YTl2BiSe2S2 in No. 10 | SevenNet-0 (machine-learned potential) | E_f: -0.9 eV atom⁻¹
La2CuPtAu2Ge4 in No. 21 | DFT-PBEsol | calculated bandgap: 0.0 eV
CdSe in P42/mnm | r²SCAN+D3(BJ)-ATM (remark: doubtful) | static dielectric constant ε0: 9 [experimental value: CdSe (P63mc): static permittivity = 10 (300 K)]
Ni5Sb in No. 65 | DFT-r2SCAN | DOS near EF (about ±0.4 eV): 1.260 states/eV per atom
MgTiO3 in No. 12 | SCAN+rVV10 (remark: doubtful: it includes the strain energy of another functional's geometry) | E_f: -3.3 eV atom⁻¹ [experimental value: MgTiO3 (R-3): formation enthalpy = -1571.8 kJ/mol (298 K)]
CaCu4P2 in No. 166, +0.5% isotropic strain within the (0001) plane | DFT-HSE06 | average volume per atom: 15 Å^3/atom
Ca2Zn2In in Immm | DFT-HSE06 | DOS near EF (about ±0.2 eV): 0.400 states/eV per atom
Mg2HgSTe2 in No. 44 | DFT-PBEsol | B0: 43 GPa
2H-WSe2 in No. 194, +3% [11-20] uniaxial strain | HSE06+D3(BJ) | calculated bandgap: 1.5 eV [experimental value: unstrained WSe2 (2H, P63/mmc): band gap = 1.3 eV (time-resolved ARPES)]
CsTiO6I in No. 149 | MACE-MPA-0+D3(BJ) (machine-learned potential) (remark: without LO-TO splitting) | highest-frequency Γ mode without LO–TO splitting: 666 cm^-1
TlSnSe3 in No. 162 | PBEsol+D3(BJ) | E_f: -0.1 eV atom⁻¹
MgC2 in No. 136, +1% isotropic strain within the (001) plane | DFT (LDA) | lowest optical phonon frequency at Γ (imaginary shown as negative): -105.4 cm^-1 | average high-frequency dielectric constant: 4.315 | n∞ (orientational average): 2.077 | birefringence (ne − no): -0.165